Simulation summary

ordered Ge$_{0.5}$Si$_{2.5}$N$_4$ (R$\bar{3}$m, rhombohedral), +1.6% biaxial strain parallel to (0001); PBE; calculated direct gap E$_g$,dir 2.171 eV
LaTaO4 (P2/c), -1% uniaxial strain along [001]; PBE0; calculated direct gap E$_g$,dir 6.577 eV
SnGeSi$_2$O$_8$ (Immm, orthorhombic), +1.5% shear, axes [001] and [100]; HSE06; calculated direct gap E$_g$,dir 4.417 eV
WMoSe4 (P-6m2); HSE06@PBE; calculated direct gap E$_g$,dir 1.822 eV; vs measured: WMoSe4 (alloy, P63/mmc): smallest direct gap = 1.6 eV (80 K, reflectance)
tetragonal BaTiO3 (P4mm); GW (G0W0@LDA); calculated direct gap E$_g$,dir 3.819 eV; vs measured: smallest direct gap = 3.13 eV (tetragonal, single crystal, 298 K, from k^2 extrapolation, optical absorption edge)
TiSe2O6 (P21/c), +1.6% biaxial strain in the (001) plane; PBE0; calculated direct gap E$_g$,dir 4.743 eV
sphalerite (zinc sulfide); B3PW91; calculated direct gap E$_g$,dir 3.580 eV; vs measured: band gap = 3.68 eV (zinc blende, direct, bulk)
Sc$_2$InHf$_2$N$_5$ (R$\bar{3}$m, rhombohedral); r2SCAN; calculated direct gap E$_g$,dir 1.021 eV